| Formula | Symmetry | Method | Elastic Debye temperature θ<sub>D</sub> [K] | lab value |
|---|---|---|---|---|
| NaScZn<sub>4</sub>As<sub>4</sub> | P2/m | r2SCAN | 340.6 | - |
| Ga2PSb | P3m1 | PBEsol | 306.4 | - |
| In<sub>3</sub>PAs<sub>2</sub> | Pmm2 | MACE-MPA-0 (machine-learned potential) | 233.2 | - |
| Ni | Fm-3m | PBEsol | 513.0 | Debye temperature = 441 K (calorimetric, limit at 0 K) |
| hcp Ag | P6<sub>3</sub>/mmc | BLYP | 187.8 | Ag (Fm-3m): Debye temperature = 214 K (from elastic constants, from room-temperature elastic data) |
| SrAu<sub>2</sub> | P6/mmm | PBE | 144.3 | - |
| AgCo3 | Pm-3m | PBE | 405.7 | - |
| Heusler Co2MnSi | Fm-3m | LDA | 593.4 | Debye temperature = 520 K (calorimetric, low-temperature specific heat) |
| YScInN<sub>3</sub> | Imm2 | LDA | 591.3 | - |
| dhcp Al | - | PBEsol | 426.6 | Al (Fm-3m): Debye temperature = 428 K (referred to 0 K) |
| In<sub>3</sub>AsSb<sub>2</sub> | Imm2 | PET-MAD-S 1.6 (machine-learned potential) | 203.2 | - |
| rock-salt TaC | Fm-3m | PBEsol | 584.5 | Debye temperature = 616 K (NaCl type, calorimetric) |